First-principles data

- CdHgS4Zn2 in R3m: r²SCAN direction-averaged hole mass mh (harmonic mean) 0.396 m0
- AsCa4OP in I4mm: r²SCAN (remark: doubtful: two programs disagree under PBEsol) direction-averaged hole mass mh (harmonic mean) 0.422 m0
- Cd4SeTe3 in P-43m: LDA direction-averaged hole mass mh (harmonic mean) 0.130 m0, formation energy referenced to the F-43m phases of CdTe and CdSe 10.27 meV atom⁻¹
- CaYCuSe3 in Cmcm: r²SCAN direction-averaged hole mass mh (harmonic mean) 0.650 m0
- CdIn2O6Si in R-3: r²SCAN direction-averaged hole mass mh (harmonic mean) 1.598 m0, VRH shear modulus G 76.92 GPa, VRH-averaged elastic modulus E 200.1 GPa, C11 330.0 GPa, C12 149.8 GPa
- CsKO2 in C2/c: SCAN+rVV10 direction-averaged hole mass mh (harmonic mean) 3.287 m0
- Rb2AuLiSe2 in C2/m: r²SCAN direction-averaged hole mass mh (harmonic mean) 1.309 m0
- Br2Cl2Li2Mg in Cmmm: BLYP (remark: doubtful) direction-averaged hole mass mh (harmonic mean) 1.137 m0
- ZrGeO4 (zirconium orthogermanate) in Cmmm: mBJ direction-averaged hole mass mh (harmonic mean) 2.125 m0
- Al4As4HgS in R3m: r²SCAN direction-averaged hole mass mh (harmonic mean) 0.267 m0
- Cl2Cs2F4Pt in I4/mmm: r2SCAN+SOC direction-averaged hole mass mh (harmonic mean) 3.235 m0
- Al2In3P4Sb in Imm2: r²SCAN (remark: doubtful) direction-averaged hole mass mh (harmonic mean) 0.376 m0
- defect chalcopyrite Al2CdTe4: LDA direction-averaged hole mass mh (harmonic mean) 0.272 m0
- VCoSi in F-43m: LDA direction-averaged hole mass mh (harmonic mean) 0.653 m0
- Sr2Sn in Fm-3m: SCAN direction-averaged hole mass mh (harmonic mean) 0.551 m0
- Ag2Br3Cl2Cs3 in I4/mmm: GGA-PBEsol direction-averaged hole mass mh (harmonic mean) 1.335 m0, C11 23.34 GPa, C12 24.89 GPa, C13 9.83 GPa, C33 30.46 GPa, C44 2.74 GPa
- AsPRb2Zn2 in P-6m2: GGA-PBEsol direction-averaged hole mass mh (harmonic mean) 0.116 m0, VRH shear modulus G 25.43 GPa, VRH-averaged elastic modulus E 62.02 GPa, C11 103.7 GPa, C12 30.59 GPa
- Au3SSe3V in R3m: r²SCAN direction-averaged hole mass mh (harmonic mean) 0.451 m0
- As2BaS8Ti in P-3: HSE06 direction-averaged hole mass mh (harmonic mean) 1.107 m0
- KScTe2 in P-42_1m: GGA-PBEsol direction-averaged hole mass mh (harmonic mean) 0.561 m0
- Al5As4Sb in I-4m2: r²SCAN (remark: doubtful) direction-averaged hole mass mh (harmonic mean) 0.279 m0
- LaLiNaScTe4 in P2/m: r2SCAN+rVV10 direction-averaged hole mass mh (harmonic mean) 0.407 m0
- CdSe2TeZn2 in Cmc2_1: LDA direction-averaged hole mass mh (harmonic mean) 0.195 m0
- Ag2ScInS4 in I-4: TASK direction-averaged hole mass mh (harmonic mean) 2.289 m0
- Sr3CaSO3 in Amm2: HSE06 direction-averaged hole mass mh (harmonic mean) 0.721 m0
- KAsTe2 in R3m: GGA-PBEsol direction-averaged hole mass mh (harmonic mean) 0.729 m0, VRH shear modulus G 18.15 GPa, VRH-averaged elastic modulus E 45.99 GPa, C11 58.51 GPa, C12 20.88 GPa
- K2SnCl6 in P-3m1: SOGGA (remark: doubtful) direction-averaged hole mass mh (harmonic mean) 1.588 m0
- AgCaSb in P6_3mc: r²SCAN direction-averaged hole mass mh (harmonic mean) 0.198 m0; vs lab value: AgCaSb (Pnma): hole mass 0.5 m_e (polycrystal, 323 K, Seebeck and Hall data)
- Cs5F2H4Na in Cmmm: GGA-PBEsol direction-averaged hole mass mh (harmonic mean) 0.785 m0, VRH shear modulus G 6.93 GPa, VRH-averaged elastic modulus E 17.20 GPa, highest Γ-point phonon frequency of the simulation cell 700.0 cm-1, Poisson's ratio (Voigt–Reuss–Hill average) 0.240, longitudinal wave velocity of the polycrystalline aggregate 2.337 km/s
- BrCa3Cl5 in Amm2: GGA-PBEsol (remark: doubtful) direction-averaged hole mass mh (harmonic mean) 2.182 m0
- BrCsI3OTa in P1: rVV10 direction-averaged hole mass mh (harmonic mean) 0.762 m0, VRH shear modulus G 12.53 GPa, VRH-averaged elastic modulus E 31.16 GPa, Poisson's ratio (Voigt–Reuss–Hill average) 0.244
- Ba4As2HBr in R-3m: MGGAC (remark: doubtful) direction-averaged hole mass mh (harmonic mean) 2.034 m0